DFT results

With hybrid DFT (HSE06), we obtain for SrPbZrTiO6 (space group Pmm2, no. 25) (under uniaxial strain of -1.5% in the [001] direction) a calculated band gap of 3.7 eV.
Calculations on Na4FeO3 (space group Cc, no. 9) (spin-paired calculation) with hybrid DFT (HSE06) yield a calculated band gap of 2.3 eV.
Calculations on MgZnSiO4 (space group C2/m, no. 12) (under uniaxial strain of -3% in the [010] direction) with DFT (r2SCAN) yield a calculated band gap of 4.1 eV.
Calculations on manganese aluminum (space group Pm-3m, no. 221) (lattice parameters set to MnFe values) with DFT (PBEsol) yield a calculated band gap of 0.0 eV.
Calculations on CdZnS2 (space group P-4m2, no. 115) (under uniaxial strain of -4.5% in the [100] direction) with HSE06@PBE yield a calculated band gap of 2.2 eV.
Calculations on YSc4N5 (space group I4/m, no. 87) with DFT (PBE) yield a calculated band gap of 0.0 eV.
Calculations on In3GaSe4 (space group P3m1, no. 156) (under uniaxial strain of +1% in the [0001] direction) with DFT-LDA yield a calculated band gap of 0.3 eV.
In the lab, Zn0.75Mg0.25S (alloy, P63mc) shows a band gap of 3.95 eV (film, 300 K, optical transmission). With HSE06@PBE, we obtain for MgZn3S4 (space group Pmm2, no. 25) a calculated band gap of 3.4 eV.
With HSE06@PBE, we obtain for magnesium selenate (space group Cmcm, no. 63) (-1.5% equibiaxial strain in (001)) a calculated band gap of 5.0 eV.
With DFT (PBEsol), we obtain for ScTiGa2O6 (space group R3, no. 146) a calculated band gap of 0.0 eV.
In the lab, unstrained GeBi4Te7 (P-3m1) shows a band gap of 0.21 eV (electrical resistivity). With HSE06@PBE, we obtain for GeBi4Te7 (space group P-3m1, no. 164) (under uniaxial strain of -2.25% in the [1-100] direction) a calculated band gap of 0.7 eV.
With DFT (PBE), we obtain for TaNbAsP (space group Imm2, no. 44) (+1.6% equibiaxial strain in (001)) a calculated band gap of 0.0 eV.
Calculations on δ-HAlO2 (space group Pmn21, no. 31) (P = 2.5 GPa) with DFT (PBE) yield a calculated band gap of 5.9 eV.
With DFT-LDA, we obtain for CrFe3Ge8 (space group C222, no. 21) a calculated band gap of 0.0 eV.
Calculations on AgGaSn (space group I4mm, no. 107) (+2% equibiaxial strain in (001)) with DFT (r2SCAN) yield a calculated band gap of 0.0 eV.
Calculations on HfTiPtSe6 (space group P3m1, no. 156) with hybrid DFT (HSE06) yield a calculated band gap of 0.0 eV.